Computed values

L21 Fe<sub>2</sub>SiTi / DSH / calculated minimum vertical band gap 2.616 eV [measured: Fe2SiTi (full Heusler L2_1, Fm-3m): band gap 0.4 eV (film, 300 K, optical absorption)]
CdGeP<sub>2</sub> chalcopyrite, -1.5% uniaxial strain along [001], other dimensions held / r2SCAN meta-GGA (remark: without LO-TO splitting) / highest optical phonon frequency at Γ 392 1/cm
Au<sub>2</sub>NbV in P4/mmm, tetragonal, -1.5% biaxial strain in the (110) plane / PET-OMat-S (machine-learned potential) / minimum optical phonon frequency ω<sub>min</sub> at the Γ point (imaginary modes negative) 73.58 1/cm
AlAs<sub>4</sub>Ga<sub>4</sub>P in R3m, rhombohedral, -0.75% biaxial strain in the (0001) plane / GFN1-xTB (tight binding) / E<sub>strained</sub> − E<sub>unstrained</sub> 1.048 meV/atom / average in-plane stress (σ<sub>xx</sub> + σ<sub>yy</sub>)/2 (tensile > 0) -0.978 GPa
ordered BaS<sub>0.2</sub>Se<sub>0.8</sub> in Immm, orthorhombic, +1.6% uniaxial strain along [010] / DD-RSH-CAM / calculated minimum vertical band gap 3.606 eV
cadmoselite (CdSe), +2% biaxial strain in the (10-10) plane, other dimensions held / r2SCAN meta-GGA / calculated E<sub>gap</sub> 0.94 eV [measured: unstrained CdSe (hexagonal, P63mc): band gap 1.7 eV]
BaO<sub>3</sub>PtSr in C2/m, monoclinic / r2SCAN+rVV10 / ΔH<sub>f</sub> -2.28 eV/atom
PdMn8 in I4/mmm / PET-OMat-S (machine-learned potential) / K<sub>0</sub> 50 GPa
PtRh<sub>4</sub>Ti<sub>5</sub> in P4/mmm, tetragonal / PET-OMat-S (machine-learned potential) (remark: doubtful: the cell is unstable against strain in DFT) / elastic constant C<sub>11</sub> 172.3 GPa / elastic constant C<sub>12</sub> 218.4 GPa / elastic constant C<sub>13</sub> 145.7 GPa / elastic constant C<sub>33</sub> 270.6 GPa / elastic constant C<sub>44</sub> 46.33 GPa
RuB2 in Pmmn, +0.5% biaxial strain in the (100) plane / MACE-MPA-0 (machine-learned potential) / minimum optical phonon frequency ω<sub>min</sub> at the Γ point (imaginary modes negative) 143.5 1/cm
AuV<sub>5</sub> in Cmmm, orthorhombic / DFT (PBEsol) / minimum optical phonon frequency ω<sub>min</sub> at the Γ point (imaginary modes negative) 115.8 1/cm
At<sub>3</sub>Ca<sub>5</sub>P<sub>3</sub>Sr in Cm, monoclinic, at 1.5 GPa / PET-MAD-S 1.6 (machine-learned potential) / volume per atom 30.8 A^3/atom